First-principles data

With DFT-PBEsol, we obtain for LaLuS3 (Pnma, no. 62) an electron effective mass of 0.98 m_e. Calculations on AuScTe2 (I-42d, no. 122) (with the lattice vectors of AgScTe2) with HSEsol yield a calculated smallest direct gap of 2.005 eV. Calculations on CaRhSe3 (Cmcm, no. 63) with vdW-DF-cx yield a density of states within about 0.2 eV of the Fermi level of 0.532 states/eV per atom. Calculations on LiGaS2 (I-42d) with DFT-PBEsol yield an elastic constant C13 of 41.79 GPa, an elastic constant C33 of 64.35 GPa, an elastic constant C44 of 33.70 GPa, a Poisson's ratio (Hill average) of 0.303, a longitudinal speed of sound in a polycrystal of 5.058 km/s and a transverse speed of sound in a polycrystal of 2.691 km/s. Calculations on Sb2Te3 (R-3c, no. 167) (uniaxial [1-100] strain of +1%) with DFT-PBEsol yield a volume of 35 Å³/atom. In experiments on unstrained Sb2Te3 (R-3m), the volume is 31.97 Å³/atom (302 K, diffraction). Calculations on Mg3P2 (C2/m, no. 12) ((001) biaxial strain, ε = -2.4%) with DFT-PBEsol yield a volume of 19 Å³/atom. Experimentally, unstrained Mg3P2 (Pn-3m) has a volume of 20.75 Å³/atom (diffraction). Calculations on FeRh2S4 (P-1, no. 2) with PBEsol+DMFT yield a largest lasting moment of a d shell in the paramagnet of 0.828 μB, a largest instantaneous moment of a d shell of 1.758 μB and a mass enhancement of the quasiparticles of 1.929. With DFT-PBEsol, we obtain for CaMnO2 (P4/mmm, no. 123) (remark: not the ground state) a formation energy of -2.3 eV/atom. Calculations on Fe5Pt3 (C2/m, no. 12) with AM05 yield a density of states within about 0.2 eV of the Fermi level of 0.886 states/eV per atom, a spin polarisation near the Fermi level of -51.76 % and a largest spin moment on one atom of 2.734 μB. Calculations on Hf2CAs (P63/mmc, no. 194) with SevenNet-0 (machine-learned potential) yield a volume of 16 Å³/atom. Calculations on BaSrRhH5 (Imm2, no. 44) (+2.4% strain along [100], no Poisson relaxation) with vdW-DF-cx yield an energy relative to the unstrained cell of 1.714 meV/atom and a uniaxial stress, positive in tension of 1.541 GPa. With DFT-PBEsol, we obtain for V2Mn3Au (P63/mmc, no. 194) a volume of 13 Å³/atom.